DFT results

[WC] CaPbSn2O6 (Pmm2): calculated band-gap energy = 1.08 eV
[rev-vdW-DF2] WMoSSe3 (P3m1): calculated lowest direct band-gap energy E_dir = 0.901 eV
[rev-vdW-DF2] TaWCr2P4 (Amm2): average volume per atom = 13.8 Å3/atom
[SevenNet-0 (machine-learned potential)] CoNi2Ge6 (I4/mmm): E_form = -0.21 eV per atom
[PBEsol] Si, 2D slab: work function = 4.65 eV
[Tersoff (force field)] 3C-SiC: average volume per atom = 10.4 Å3/atom [observed: volume = 10.35 Å³/atom (diffraction)]
[PET-OMat-S (machine-learned potential)] GeZrO3 (Amm2) (remark: without LO-TO splitting): highest phonon wavenumber at q = 0 (without LO–TO splitting) = 595 cm-1
[MACE-MPA-0 (machine-learned potential)] Fe2PtNi9 (P4/mmm): lowest zone-center optical phonon frequency (negative if imaginary) = 91.34 cm-1
[LDA] ZrMo2O8, 2D slab: calculated lowest direct band-gap energy E_dir = 3.216 eV
[PBE] HfMo3N4 (P2/m), -2% isotropic strain within the (001) plane: a-axis lattice constant = 4.902 Å, length of lattice vector b = 2.868 Å, cell length c = 5.804 Å, D_calc = 10.63 g/cm³, nearest-neighbor distance averaged over all atoms = 2.177 Å, minimum first-shell distance around Mo = 2.157 Å
[rigid-ion Morse (force field)] 2H-CuAlO2 (P63/mmc), -2.4% biaxial strain in the (0001) plane: average volume per atom = 9.4 Å3/atom [observed: unstrained CuAlO2 (P63/mmc): volume = 9.99 Å³/atom (diffraction)]
[LDA] Mg2ZnO3 (P-3m1), +2.4% biaxial strain in the (0001) plane, other dimensions held: directionally averaged hole effective mass (harmonic mean) = 1.097 m0, E_strained − E_unstrained = 13.59 meV/atom, average in-plane normal stress (+ tensile, − compressive) = 9.812 GPa
[LDA (VWN)] ZnSe (P63/mmc) (remark: doubtful: it includes the strain energy of another functional's geometry): total energy per atom referenced to the zinc-blende (B3) structure = 275.5 meV/atom
[PET-OMAD-S (machine-learned potential)] InAl5N3P3 (P3m1): average volume per atom = 15.6 Å3/atom
[SevenNet-0 (machine-learned potential)] Co2AgCu (R3m): incompressibility = 120 GPa
[PBE] ScGa2AlO6 (R3), R3 order with 50% unlike pairs: calculated band-gap energy = 3.80 eV